Calculated properties

| compound | space group | case | functional | remark | result | observed |
|---|---|---|---|---|---|---|
| 2H-copper aluminum oxide | - | -2.4% biaxial strain in the (0001) plane | PET-OMat-S (machine-learned potential) | - | volume 9.8 Å³ per atom | unstrained CuAlO2 (P63/mmc): volume 9.99 Å³/atom (diffraction) |
| copper | - | - | GFN1-xTB (tight binding) | - | bulk modulus 72 GPa | bulk modulus 140 GPa (fcc) |
| Mg4V2O9 | P-3c1 | - | GGA-PBE | doubtful | hole mass (harmonic mean over directions) 1.174 m_e | - |
| Ta<sub>3</sub>VO<sub>10</sub> | Pm, #6 | -0.8% biaxial strain in the (001) plane | r²SCAN | - | longest distance from V to its first shell of neighbours 1.749 Å; strain normal to the (001) plane 0.759 % | - |
| Co3NiGeSi3 | R3 | +2% biaxial strain in the (0001) plane | GGA-PBEsol | - | strain normal to the (0001) plane -1.487 % | - |
| cubic niobium nitride | - | at 1.5 GPa | PET-OMAD-S (machine-learned potential) | - | volume 10.5 Å³ per atom | NbN (Fm-3m) at ambient pressure: volume 10.47 Å³/atom (diffraction) |
| VPtS<sub>4</sub> | P2/m, #10 | - | r²SCAN | - | net moment 0.19 μB per atom | - |
| Ruddlesden–Popper Sr<sub>4</sub>V<sub>3</sub>O<sub>10</sub> | - | +1% biaxial strain in the (001) plane | DFT-LDA | - | net moment 0.03 μB per atom | - |
| Ca2ScNbO6 | Pmm2 | - | GGA-PBEsol | - | energy of formation -3.11 eV per atom | - |
| Y<sub>3</sub>AlO<sub>6</sub> | Cm, #8 | -1.2% biaxial strain in the (001) plane | GGA-PBEsol | - | mean electron mass 0.45 electron masses | - |
| InScO3 | P3m1 | +1.2% biaxial strain in the (11-20) plane | r²SCAN | - | strain normal to the (11-20) plane -1.107 % | - |
| Al6TeO12 | R-3 | - | PET-OMat-S+D3(BJ) (machine-learned potential) | - | elastic constant C44 145.7 GPa; Poisson's ratio (Hill average) 0.278; longitudinal speed of sound in a polycrystal 9.003 km/s; transverse speed of sound in a polycrystal 4.995 km/s; elastic Debye temperature 791.0 K | - |
| Mn<sub>2</sub>FeNi | P4mm, #99 | +4.5% uniaxial strain along [100] | GGA-PBEsol | doubtful | volume 10.8 Å³ per atom | - |
| kesterite-type CZTS | - | +1.5% uniaxial strain along [001], other dimensions held | GLLB-SC | - | calculated smallest direct gap 1.127 eV | - |
| FeB-type MnB | Pnma | - | PET-OMat-S (machine-learned potential) | - | energy of formation -0.53 eV per atom | formation enthalpy -0.39 eV/atom (orthorhombic, 298.15 K) |
| tungsten diselenide | - | 2D sheet | HSE | - | electron affinity 3.49 eV | - |
| half-Heusler titanium cobalt antimonide | - | -3% biaxial strain in the (111) plane, other dimensions held | HSE | - | calculated band gap 1.45 eV | - |
| SnGeSi2O8 | P2/m | +3% uniaxial strain along [010] | rigid-ion Morse (force field) | - | energy relative to the unstrained cell 8.086 meV/atom; uniaxial stress, positive in tension 8.944 GPa | - |
| AgCrZrTe4 | P2/m | - | HSEsol | - | calculated band gap 0.00 eV | - |
| GeSi3 | R3 | - | DFT-LDA | doubtful: it includes the strain energy of another functional's geometry | energy of formation 0.02 eV per atom | - |
| FeCoPtNi | Pmm2, #25 | - | GGA-PBEsol | doubtful | density of states within about 0.2 eV of the Fermi level 1.023 states/eV per atom; mean Fermi velocity 2.774 10⁵ m/s; spin polarisation near the Fermi level -60.31 % | - |
| AgCrS2 | R3m | - | PBE+rVV10L+U | - | largest spin moment on one atom 3.096 μB | ordered moment 2.66 μB (for Cr, 1.5 K, neutron powder diffraction) |
| Hf<sub>2</sub>TiGeSi<sub>4</sub> | Pm, #6 | +1.2% uniaxial strain along [010] | PET-OMat-S (machine-learned potential) | - | volume 16.9 Å³ per atom | - |
| AgBiO<sub>2</sub> | P4mm, #99 | - | SevenNet-l3i5+D3(BJ) (machine-learned potential) | without LO-TO splitting | top optical phonon 390 cm⁻¹ | - |
| Y<sub>3</sub>GaO<sub>6</sub> | R3, #146 | - | r²SCAN | - | mean electron mass 0.47 electron masses | - |
| silver | - | - | r²SCAN | - | elastic constant C44 45.27 GPa | C44 45.5 GPa (single crystal, 298 K) |
| layered LiNiO2 | R-3m | +1.6% biaxial strain in the (0001) plane | GGA-PBEsol | - | volume 8.4 Å³ per atom | - |
| Ge<sub>2</sub>Bi<sub>2</sub>Te<sub>5</sub> | Cm, #8 | +1% biaxial strain in the (010) plane | GGA-PBE | - | volume 34.2 Å³ per atom | - |
| Ta<sub>2</sub>Si<sub>3</sub>C<sub>5</sub> | R3m, #160 | - | MACE-MPA-0 (machine-learned potential) | - | energy of formation -0.10 eV per atom | - |
| YAlN<sub>2</sub> | P3m1, #156 | -1.6% biaxial strain in the (0001) plane | GGA-PBEsol | - | volume 13.8 Å³ per atom | - |
| ScAuSTe | Pmm2, #25 | - | GGA-PBEsol | - | shear modulus (Hill average) 28.29 GPa; Young's modulus (Hill average) 70.01 GPa; Poisson's ratio (Hill average) 0.237; longitudinal speed of sound in a polycrystal 3.304 km/s; transverse speed of sound in a polycrystal 1.940 km/s; elastic Debye temperature 227.9 K | - |
| KYSi<sub>2</sub>O<sub>6</sub> | P4/mmm, #123 | at 4 GPa | GGA-PBEsol | - | bulk modulus 248 GPa | - |